Calculated properties

With PBEsol, we obtain for CsKMgSe2 (No. 119) (remark: without LO-TO splitting) a highest-frequency Γ mode without LO–TO splitting of 252 cm⁻¹.
Calculations on TiNbSi2 (No. 71) with HSE12+SOC yield a density of states within about 0.2 eV of the Fermi energy of 0.297 states/eV per atom and an average electron speed at the Fermi level of 7.444 10⁵ m/s.
With PBEsol, we obtain for InSi5 (P4/mmm) a minimum optical phonon frequency ω_min at the Γ point (imaginary modes negative) of 42.58 cm⁻¹.
With HSE06, we obtain for TaVGa (No. 74) an atomic volume of 15.1 Å^3/atom.
With PBEsol, we obtain for Sr2TiO3F2 (No. 129) a ΔEf of -3.44 eV per atom.
With HSE06, we obtain for Ga3B2As4Sb (No. 8) a ΔEf of -0.09 eV per atom.
With r2SCAN, we obtain for TiPtCu2 (No. 123) a ΔEf of -0.32 eV per atom.
With PBEsol, we obtain for chalcopyrite ZnGeP2 ((001)-plane biaxial strain: +3.6%) an elastic strain energy of 18.58 meV/atom and a half-trace of the in-plane stress tensor (compression negative) of 4.207 GPa.
Calculations on Zr2Pd (No. 12) with HSE06 yield an atomic volume of 20.0 Å^3/atom. When Zr2Pd (I4/mmm) is measured, the volume is 19.87 Å³/atom (diffraction).
With r2SCAN+rVV10, we obtain for TiNb2Co6Ga3 (No. 71) a density of states within about 0.4 eV of the Fermi energy of 0.361 states/eV per atom, a spin polarization ratio near the Fermi energy of 67.02 % and a largest on-site spin moment of 1.059 Bohr magnetons.
Calculations on PdIn (No. 194) with r2SCAN yield a ρλ figure of merit for basal-plane transport of 9.025 10⁻¹⁶ Ω m² and an out-of-plane (c-axis) ρλ product of 19.41 10⁻¹⁶ Ω m².
With BLYP, we obtain for MoAu5 (Cmmm) (remark: not the ground state) a calculated E_gap of 0.00 eV.